First-principles data

We ran optB86b-vdW on rhombohedral La3O3(OH)Se (R-3m) and found that its average volume per atom is 17.4 Å³/atom. When orthorhombic SrSiO3 (P2_12_12_1) is calculated with r2SCAN+rVV10, the average volume per atom is 14.0 Å³/atom. In the lab, SrSiO3 (C2/c) shows a volume of 14.87 Å³/atom (293 K, diffraction). We ran DFT (r2SCAN) on orthorhombic Fe2CoSn (Cmcm) and found that its average volume per atom is 14.1 Å³/atom. We ran HSEsol on triclinic Mg6Cd23SnSe30 (P1) and found that its average volume per atom is 27.8 Å³/atom. We ran r2SCAN+U on monoclinic CsKMnAs2O6 (P2_1) and found that its average volume per atom is 19.5 Å³/atom. When triclinic K4Ta2Se9 (P-1) is calculated with DFT (r2SCAN), the average volume per atom is 32.0 Å³/atom. When tetragonal Zr2CuSi2AsTe (P4/nmm) is calculated with r2SCAN+rVV10, the average volume per atom is 18.8 Å³/atom. We ran r2SCAN+rVV10 on LiB4N4 (C2/m) and found that its average volume per atom is 9.0 Å³/atom.